* CdHg5Te6 (C2): HSE06@PBE theoretical minimum direct band gap 1.053 eV
* HfTi3Ge2Si6 (P2), +1.5% biaxial strain parallel to (001): GGA-PBE density of states within about 0.4 eV of the Fermi energy 0.369 states/eV per atom, strain-induced change in total energy 5.518 meV atom⁻¹, average in-plane normal stress (+ tensile, − compressive) 3.959 GPa
* Ni3Au3Sn2 (Amm2): GGA-PBEsol density 13.10 g cm⁻³, ⟨dNN⟩ 2.624 Å, a 4.148 Å, length of lattice vector b 5.589 Å, lattice parameter c 10.99 Å, average distance from the Ni site to its first coordination shell 2.628 Å
* Li7TaO6 (R3), -1% uniaxial strain along [0001]: MACE-MPA-0 (machine-learned potential) strain-induced change in total energy 0.417 meV atom⁻¹, uniaxial tensile stress (negative in compression) -1.387 GPa
* CoCu (Cmmm), at 5 GPa: GGA-PBEsol net magnetic moment μ 0.81 μ_B/atom
* ZnSnO2 (P4mm): GGA-PBE (remark: doubtful: it includes the strain energy of another functional's geometry) formation energy from the elements -1.13 eV atom⁻¹
* TiTaAlC (P-3m1), +3% (0001) biaxial strain, out-of-plane dimension fixed: r²SCAN density of states within about 0.2 eV of the Fermi energy 0.289 states/eV per atom
* TlInPAs (Pmm2): PET-OMat-S (machine-learned potential) (remark: without LO-TO splitting) highest-frequency Γ mode without LO–TO splitting 274 cm⁻¹
* ZrGe2O6 (C222): GGA-PBE electron effective mass m* 0.89 m_0
* LiRhSc2 (Fm-3m): GGA-PBEsol a 6.482 Å, density 4.872 g cm⁻³, ⟨dNN⟩ 2.807 Å
* Ba2ZrTiO6 (Amm2), +1% biaxial strain parallel to (100): PET-MAD-S 1.6+D3(BJ) (machine-learned potential) strain-induced change in total energy 1.993 meV atom⁻¹, average in-plane normal stress (+ tensile, − compressive) 2.251 GPa
* BaCaZr2O6 (Fm-3m): GGA-PBEsol average volume per atom 14.2 Å³/atom
* SmTe (P63/mmc), NiAs-type starting geometry: LDA net magnetic moment μ 2.99 μ_B/atom
* BaAlGeH (P3m1): GGA-PBEsol average volume per atom 20.6 Å³/atom; vs observed: volume 21.32 Å³/atom (300 K, diffraction)
* VAlO3 (Pnma): r²SCAN largest on-site spin moment 1.917 μB
* rock-salt NbC (Fm-3m): revPBE density of states within about 0.2 eV of the Fermi energy 0.372 states/eV per atom, ⟨vF⟩ 8.023 10⁵ m/s